First-principles data

[DFT (r2SCAN)] Sc3P2Bi (P63/mmc), uniaxial strain ε = -4.5% along [0001]: cell volume per atom = 21.0 A^3/atom
[DFT-PBEsol] SrBiPO6 (P312): cell volume per atom = 13.4 A^3/atom
[hybrid DFT (HSE06)] chalcopyrite copper aluminum diselenide (I-42d), uniaxial strain ε = -0.5% along [001]: cell volume per atom = 21.8 A^3/atom; vs lab value: unstrained CuAlSe2 (I-42d): volume 21.54 Å³/atom (diffraction)
[DFT-PBEsol] PdMoTiTa (P4mm): cell volume per atom = 15.8 A^3/atom
[DFT-PBEsol] ZrNiGeAs (P4/nmm), pressurized to 2 GPa: cell volume per atom = 15.5 A^3/atom
[MACE-MPA-0+D3(BJ) (machine-learned potential)] Au3InO6 (P-1): cell volume per atom = 14.0 A^3/atom
[r²SCAN+SOC] Mo5Ti2 (I4/mmm): cell volume per atom = 15.6 A^3/atom
[DFT-PBEsol] ZnMg3O4 (Pmmm), (100)-plane biaxial strain: +1%: cell volume per atom = 9.6 A^3/atom
[vdW-DF3-opt2] cobalt digermanide (I4/mmm): cell volume per atom = 13.8 A^3/atom
[DFT (r2SCAN)] Ag2PdMg4 (R-3m): cell volume per atom = 19.1 A^3/atom
[DFT (r2SCAN)] Ti5HfC4 (P3m1), pressurized to 8 GPa: cell volume per atom = 12.2 A^3/atom
[SevenNet-0 (machine-learned potential)] Cu4BaSe3 (Cmcm), (100)-plane biaxial strain: -1.5%: cell volume per atom = 20.1 A^3/atom
[DFT (r2SCAN)] GaNi7As2 (I4/mmm), (001)-plane biaxial strain: -1%: cell volume per atom = 12.2 A^3/atom
[DFT-PBEsol] ZrNb4B6 (Cmmm): cell volume per atom = 10.9 A^3/atom
[DFT (r2SCAN)] Ga5AlAs4Sb2 (P3m1), +1.2% biaxial strain in the (0001) plane: cell volume per atom = 25.3 A^3/atom
[DFT-PBEsol] SnIn2S (I-42d): cell volume per atom = 30.5 A^3/atom
[DFT (LDA)] In2AuPd (P-3m1): cell volume per atom = 20.2 A^3/atom
[SOGGA11] pyrite-type SnO2 (Pa-3): cell volume per atom = 11.2 A^3/atom; vs lab value: SnO2 (P42/mnm): volume 11.91 Å³/atom (diffraction)
[rev-vdW-DF2] Ge5S4Se6 (C2/m): cell volume per atom = 21.7 A^3/atom
[MACE-MPA-0 (machine-learned potential)] ZrHfGe2O8 (P-42m): cell volume per atom = 10.9 A^3/atom
[DFT-PBEsol] Cu6AgNi (Pmm2), (010)-plane biaxial strain: +2%: cell volume per atom = 12.2 A^3/atom
[DFT (r2SCAN)] InSn3N2 (P63/mmc), pressurized to 16 GPa: cell volume per atom = 15.8 A^3/atom
[MACE-MPA-0 (machine-learned potential)] VGaMn3Se8 (R3m), (0001)-plane biaxial strain: +1%: cell volume per atom = 21.8 A^3/atom
[GFN1-xTB (tight binding)] In3BP3As (P3m1): cell volume per atom = 23.2 A^3/atom
[DFT (LDA)] Au5Bi (P2/m): cell volume per atom = 18.5 A^3/atom
[MACE-MPA-0 (machine-learned potential)] Rb2SiSb2 (Ibam), (010)-plane biaxial strain: -0.5%: cell volume per atom = 39.3 A^3/atom
[MACE-MPA-0 (machine-learned potential)] Cd2Ni3Pt3 (Pmmm): cell volume per atom = 14.9 A^3/atom
[DFT-PBEsol] PtFe2Cr3 (P3m1): cell volume per atom = 11.6 A^3/atom
[hybrid DFT (HSE06)] Al3Ru4Mo (P4/mmm): cell volume per atom = 13.5 A^3/atom
[hybrid DFT (HSE06)] AlAuHf2 (I4/mmm): cell volume per atom = 18.7 A^3/atom
[hybrid DFT (HSE06)] In4AuLiBa2 (Amm2): cell volume per atom = 29.3 A^3/atom
[DFT (r2SCAN)] GaTlF6 (R-3), (0001)-plane biaxial strain: +3%: cell volume per atom = 13.8 A^3/atom